{"formula": "TaP", "sg": "P-6m2", "xc": "PBE", "DOS within ~0.2 eV of EF [states/eV per atom]": 0.145}
{"formula": "zincblende ZnS", "lab value": "band gap 3.6 eV (β, 0 K)", "xc": "HSE06@PBE", "calculated energy gap [eV]": 3.43}
{"formula": "TiCuAl2", "sg": "R3m", "xc": "EAM (force field)", "incompressibility [GPa]": 83}
{"formula": "TiMoVC2", "sg": "R3m", "xc": "PBEsol", "min. optical phonon freq. at Γ (imag. as negative) [cm^-1]": 156.0, "phonon-limited in-plane resistivity ρab at 300 K [uOhm cm]": 19.91, "c-axis electron-phonon resistivity at 300 K [uOhm cm]": 19.14, "dimensionless electron–phonon coupling λel-ph": 0.331, "electron mean free path (EMFP) at 300 K [nm]": 7.593}
{"formula": "rhombohedral Bi", "case": "at a pressure of 2 GPa", "lab value": "Bi (R-3m) at ambient pressure: bulk modulus 32 GPa (298 K)", "xc": "PBEsol", "incompressibility [GPa]": 51}
{"formula": "antifluorite Na2Te", "lab value": "volume 32.42 Å³/atom (diffraction)", "xc": "MACE-MPA-0 (machine-learned potential)", "mean atomic volume [Å³ per atom]": 32.4}
{"formula": "TiAgNiAl", "sg": "P4mm", "xc": "PBEsol", "mean atomic volume [Å³ per atom]": 14.3}
{"formula": "hcp Ag", "sg": "P6_3/mmc", "case": "+0.5% isotropic strain within the (0001) plane", "xc": "PBEsol", "remark": "without LO-TO splitting", "highest Γ-point phonon frequency [cm^-1]": 179}